First-principles data

PET-OMat-S (machine-learned potential) run on tetragonal Al3NAs2 (I-4m2, #119) finished: volume = 18.2 Å³ per atom
DFT (PBEsol) run on V2AgGa (P4/mmm) finished: volume = 14.1 Å³ per atom
CAM-B3LYP run on hexagonal InN finished: volume = 15.4 Å³ per atom [experimental value: volume 15.39 Å³/atom (diffraction)]
DFT (PBEsol) run on monoclinic InCsTe2 (C2, #5) finished: volume = 49.3 Å³ per atom [experimental value: InCsTe2 (C2/c): volume 42.56 Å³/atom (293 K, diffraction)]